When the (100) face of Hg2MgSTe2 [Imm2] (t_film = 6.7 Å) is calculated with HSE, the electron affinity is 4.14 eV.

When the (001) face of Hg3O2Cl2 [P2_1/c] (t_film = 9.6 Å) is calculated with GGA-PBE (remark: doubtful: the cells may differ in a second way, such as a distortion that only some of them made, so their differences needn't come from the stated change), the electron affinity is 5.25 eV.

When the (11-20) surface of CdHgSSe [R3m] (8.6 Å film) is calculated with HSE, the electron affinity is 4.42 eV.

When the (100) face of GeSc2Se2Te2 [Imm2] (t_film = 8.5 Å) is calculated with GGA-PBE, the electron affinity is 4.08 eV.

When the (110) face of Pb3SSeTe [I4mm] (t_film = 9.3 Å) is calculated with GGA-PBEsol, the electron affinity is 3.77 eV.

We ran GGA-PBEsol on the (111) surface of cubic BaCl2 [Fm-3m] (12.8 Å film) and found that its electron affinity is 1.65 eV.

When the (100) surface of TaNO [C2/m] (6.2 Å film) is calculated with GGA-PBEsol, the electron affinity is 5.04 eV.

When the (001) surface of SnGeO4 [P-421m] (12.2 Å film) is calculated with RPBE+D3, the electron affinity is 5.50 eV.

When the (11-20) surface of MgZnSSe [P3m1] (6.1 Å film) is calculated with GGA-PBE, the electron affinity is 3.43 eV.

We ran HSE03 on the (100) face of titanium tin oxide TiSnO4 [I-4m2] (t_film = 3.8 Å) and found that its electron affinity is 4.49 eV.

When a two-dimensional (2D) nanosheet of indium telluride InTe [P-6m2] (layer count 3) is calculated with HSE06+D3(BJ), the electron affinity is 3.82 eV.

We ran MS2 on the (110) face of HP3-SiS2 (t_film = 9.5 Å) and found that its electron affinity is 4.15 eV.

When the (101) face of cadmium indium selenide CdIn2Se4 [I-42m] (t_film = 10.4 Å) is calculated with GGA-PBEsol, the electron affinity is 4.70 eV.

When the (11-20) surface of Li4NCl [R-3m] (5.4 Å film) is calculated with GGA-PBEsol, the electron affinity is 1.62 eV.

When the (11-20) face of Ga2Al3As4Sb [R3m] (t_film = 4.1 Å) is calculated with GGA-PBEsol, the electron affinity is 3.75 eV.

We ran AM05 on the (11-20) face of gallium aluminum phosphide GaAl2P3 [P3m1] (t_film = 5.8 Å) and found that its electron affinity is 4.94 eV.

When the (100) face of beta-Ga2O3 [C2/m] (t_film = 6.0 Å) is calculated with GGA-PBE, the electron affinity is 4.78 eV. Experimentally, the (100) surface of Ga2O3 (C2/m) has an electron affinity of 4 eV (single crystal, (100) face, photoemission spectroscopy).

When the (11-20) face of indium gallium aluminum arsenide InGa2AlAs4 [R3m] (t_film = 8.3 Å) is calculated with AM05, the electron affinity is 3.71 eV.

We ran GGA-PBE on the (11-20) face of beryllium bismuth iodide Be2BiI [P3m1] (t_film = 10.3 Å) (remark: doubtful: the cells may differ in a second way, such as a distortion that only some of them made, so their differences needn't come from the stated change) and found that its electron affinity is 3.41 eV.

When the (111) face of strontium iron hydride Sr2FeH6 [Fm-3m] (t_film = 4.3 Å) is calculated with TPSS (remark: doubtful), the electron affinity is 0.88 eV.

We ran HSE06@PBE on the (11-20) face of magnesium cadmium selenide MgCdSe2 [P3m1] (t_film = 4.3 Å) and found that its electron affinity is 3.40 eV.

When the (11-20) face of Ca2SeTe [R-3m] (t_film = 4.4 Å) is calculated with HSE, the electron affinity is 2.29 eV.

When the (010) face of Ge2BiSbTe5 [Cm] (t_film = 12.1 Å) is calculated with GGA-PBE, the electron affinity is 4.11 eV.

We ran GGA-PBEsol on the (11-20) surface of Ga3AlP3As [R3m] (9.7 Å film) and found that its electron affinity is 4.52 eV.

We ran r²SCAN+rVV10 on the (001) face of rutile SnO2 (t_film = 9.7 Å) and found that its electron affinity is 5.96 eV. When SnO2 (P42/mnm) is measured, the electron affinity is 4.8 eV.

When a two-dimensional (2D) nanosheet of γ-GaSe (layer count 2) is calculated with vdW-DF, the electron affinity is 3.97 eV. As measured, GaSe (phase not stated) has an electron affinity of 3.35 eV.

When a sheet of InGa3Se4 [Cm] (2 layers) is calculated with PBE+D3(BJ) (remark: doubtful), the electron affinity is 4.33 eV.

When the (11-20) face of calcium thallium scandium nitride CaTlScN2 [R3m] (t_film = 5.1 Å) is calculated with GGA-PBE, the electron affinity is 2.52 eV.

We ran rev-vdW-DF2 on a two-dimensional (2D) nanosheet of pyrochroite H2MnO2 (layer number N = 1) (remark: not the ground state) and found that its electron affinity is 2.12 eV.

We ran GGA-PBEsol on the (010) face of tin sulfide SnS [Pnma] (t_film = 8.0 Å) and found that its electron affinity is 4.06 eV. When SnS (Pnma) is measured, the electron affinity is 3.65 eV (single crystal, 300 K, XPS and IPES).

We ran GGA-PBE on the (010) surface of Ba3Cd2As4 [C2/m] (9.3 Å film) and found that its electron affinity is 3.04 eV.

When the (001) face of lithium fluoride LiF (t_film = 13.7 Å) is calculated with GGA-PBE, the electron affinity is 0.76 eV. In the lab, LiF (Fm-3m) shows an electron affinity of 1 eV (nanostructure, 15 nm nanocrystalline film on Si(001), not epitaxial, (e).